DFT results

At the r2SCAN level, rhombohedral In2TeS in No. 166 shows a cell parameter a of 4.217 Å, a unit-cell parameter c of 20.42 Å, a crystallographic density Dx of 6.168 g/cc and an avg. NN distance rNN of 2.924 Å.
According to PBE, Sc2CoIrO6 in C2/m has a cell parameter a of 9.106 Å, a b-axis length of 5.365 Å, a unit-cell parameter c of 5.111 Å, a crystallographic density Dx of 6.849 g/cc, an avg. NN distance rNN of 1.966 Å and an angle β between the conventional lattice vectors a and c of 121.9 °.
At the rVV10 level, MoReTe4 in P-6m2 (at 6 GPa) shows a cell parameter a of 3.527 Å, a unit-cell parameter c of 13.28 Å, a crystallographic density Dx of 9.197 g/cc, an avg. NN distance rNN of 2.721 Å, a smallest first-neighbour distance of tellurium of 2.707 Å and a longest Te bond length in the first coordination shell of 2.735 Å.
In experiments on Mn3InC (Pm-3m), a = 3.997 Å (room-temperature powder XRD). According to PBEsol, cubic Mn3InC in No. 221 (spins ferromagnetic) has a cell parameter a of 3.866 Å, a crystallographic density Dx of 8.380 g/cc and an avg. NN distance rNN of 2.093 Å.
According to PBEsol, rhombohedral In4Ga3P5As2 in No. 160 has a cell parameter a of 4.069 Å, a unit-cell parameter c of 69.92 Å, a crystallographic density Dx of 4.837 g/cc and an avg. NN distance rNN of 2.470 Å.
Experiment gives unstrained GeTe (rhombohedral, R3m) a = 4.17, c = 10.71 Å. Experiment gives unstrained GeTe (rhombohedral, low-temperature, R3m) a density of 6.29 g/cm³ (x-ray density). According to PBEsol, rhombohedral germanium(II) telluride (+1.6% biaxial strain in the (0001) plane) has a cell parameter a of 4.230 Å, a unit-cell parameter c of 10.33 Å, a crystallographic density Dx of 6.230 g/cc, an avg. NN distance rNN of 2.853 Å, a smallest first-neighbour distance of germanium of 2.853 Å and a longest Ge bond length in the first coordination shell of 3.138 Å.
Experiment gives unstrained SiO2 (quartz (low, below 573 C), P3121) a = 4.913, c = 5.404 Å. Experiment gives unstrained SiO2 (quartz, P3121) a density of 2.66 g/cm³ (amethyst variety). According to PBEsol, low quartz (silicon(IV) oxide) (+1.5% biaxial strain in the (11-20) plane) has a cell parameter a of 4.998 Å, a unit-cell parameter c of 5.516 Å, a crystallographic density Dx of 2.528 g/cc, an avg. NN distance rNN of 1.617 Å, a smallest first-neighbour distance of silicon of 1.617 Å and a longest Si bond length in the first coordination shell of 1.621 Å.
At the PBEsol level, orthorhombic LiTiWO5 in No. 38 (+1.5% uniaxial strain along [001]) shows a cell parameter a of 10.08 Å, a b-axis length of 3.761 Å, a unit-cell parameter c of 9.854 Å, a crystallographic density Dx of 5.666 g/cc, an avg. NN distance rNN of 1.878 Å and a smallest first-neighbour distance of oxygen of 1.807 Å.
At the PBE+D3(BJ) level, SnGeS4 in P2/m shows a cell parameter a of 5.765 Å, a b-axis length of 3.539 Å, a unit-cell parameter c of 6.151 Å, a crystallographic density Dx of 4.228 g/cc, an avg. NN distance rNN of 2.463 Å and an angle β between the conventional lattice vectors a and c of 90.15 °.
According to PBE, triclinic Na7LiB4O10 in No. 1 (-1% biaxial strain in the (001) plane) has a cell parameter a of 6.373 Å, a b-axis length of 6.458 Å, a unit-cell parameter c of 6.769 Å, a crystallographic density Dx of 2.447 g/cc, an avg. NN distance rNN of 1.705 Å and a smallest first-neighbour distance of lithium of 2.005 Å.
According to PBE, In3GaP4 in Amm2 (at 6 GPa) has a cell parameter a of 4.021 Å, a b-axis length of 8.056 Å, a unit-cell parameter c of 11.40 Å, a crystallographic density Dx of 4.839 g/cc, an avg. NN distance rNN of 2.421 Å and an average of the 4 shortest interatomic distances from the P site of 2.467 Å.
In experiments on InSb (zincblende, F-43m) at ambient pressure, the density is 5780 kg/m³ (298 K). At the r2SCAN level, rhombohedral indium monoantimonide in No. 166 (at 2 GPa) shows a cell parameter a of 3.341 Å, a unit-cell parameter c of 16.26 Å, a crystallographic density Dx of 7.499 g/cc, an avg. NN distance rNN of 3.326 Å and an average of the 12 shortest interatomic distances from the In site of 3.333 Å.
According to PBE, orthorhombic Ga2SbAs in No. 25 (-1% biaxial strain in the (001) plane) has a cell parameter a of 4.195 Å, a b-axis length of 12.62 Å, a unit-cell parameter c of 6.005 Å, a crystallographic density Dx of 5.266 g/cc, an avg. NN distance rNN of 2.543 Å and a smallest first-neighbour distance of gallium of 2.491 Å.
At the PBE level, a 2D sheet of stannous iodide shows a cell parameter a of 4.574 Å, an avg. NN distance rNN of 3.222 Å and a z_max − z_min of the atomic positions of 3.691 Å.
According to PBEsol, monoclinic Hf2Zr3N5 in No. 12 (-2.4% biaxial strain in the (010) plane) has a cell parameter a of 10.36 Å, a b-axis length of 3.261 Å, a unit-cell parameter c of 7.663 Å, a crystallographic density Dx of 10.33 g/cc, an avg. NN distance rNN of 2.197 Å and a smallest first-neighbour distance of hafnium of 2.168 Å.
At the PBE level, rhombohedral KLaSTe in No. 160 shows a cell parameter a of 4.484 Å, a unit-cell parameter c of 23.56 Å, a crystallographic density Dx of 4.101 g/cc and an avg. NN distance rNN of 3.123 Å.
According to r2SCAN, orthorhombic Cu3VSe2S2 in No. 35 (-1.2% biaxial strain in the (010) plane) has a cell parameter a of 7.526 Å, a b-axis length of 7.960 Å, a unit-cell parameter c of 5.410 Å, a crystallographic density Dx of 4.751 g/cc, an avg. NN distance rNN of 2.263 Å and a smallest first-neighbour distance of selenium of 2.343 Å.
According to PBE+U, orthorhombic Sr3Ru2NiO9 in No. 63 has a cell parameter a of 5.664 Å, a b-axis length of 9.795 Å and a unit-cell parameter c of 13.77 Å.
In the lab, PbZrO3 (Pbam) shows a density of 8.3 g/cm³. According to r2SCAN, tetragonal lead(II) zirconate in No. 99 has a cell parameter a of 4.134 Å, a unit-cell parameter c of 4.281 Å, a crystallographic density Dx of 7.863 g/cc and an avg. NN distance rNN of 2.135 Å.
According to rev-vdW-DF2, trigonal RuPtP2F2 in No. 156 (at 1.5 GPa) has a cell parameter a of 3.408 Å, a unit-cell parameter c of 9.553 Å, a crystallographic density Dx of 6.843 g/cc, an avg. NN distance rNN of 2.283 Å and an average of the 6 shortest interatomic distances from the Ru site of 2.268 Å.
In experiments on HfTiO4 (Pbcn) at ambient pressure, the density is 7.21 g/cm³. At the PBE level, orthorhombic hafnium titanate in No. 31 (at 2 GPa) shows a cell parameter a of 3.121 Å, a b-axis length of 9.480 Å, a unit-cell parameter c of 4.731 Å, a crystallographic density Dx of 6.888 g/cc and an avg. NN distance rNN of 2.001 Å.
According to PBEsol, orthorhombic Ba2SrTi3O9 in No. 65 (-3% biaxial strain in the (001) plane) has a cell parameter a of 5.424 Å, a b-axis length of 16.25 Å, a unit-cell parameter c of 4.037 Å, a crystallographic density Dx of 6.066 g/cc, an avg. NN distance rNN of 2.088 Å and a smallest first-neighbour distance of oxygen of 1.904 Å.
At the PBEsol level, orthorhombic CsNbWO6 in No. 74 shows a cell parameter a of 7.305 Å, a b-axis length of 7.375 Å, a unit-cell parameter c of 10.41 Å, a crystallographic density Dx of 5.990 g/cc and an avg. NN distance rNN of 2.060 Å.
Measurements on unstrained Se (hexagonal (hP3), P3121) find a = 4.366, c = 4.959 Å. Measurements on unstrained Se (hexagonal (metallic), P3121) find a density of 4.79 g/cm³. According to PBE+D3(BJ), trigonal elemental selenium in No. 154 (+2.4% biaxial strain in the (0001) plane) has a cell parameter a of 4.157 Å, a unit-cell parameter c of 5.072 Å, a crystallographic density Dx of 5.184 g/cc, an avg. NN distance rNN of 2.433 Å, a smallest first-neighbour distance of selenium of 2.433 Å and a longest Se bond length in the first coordination shell of 2.433 Å.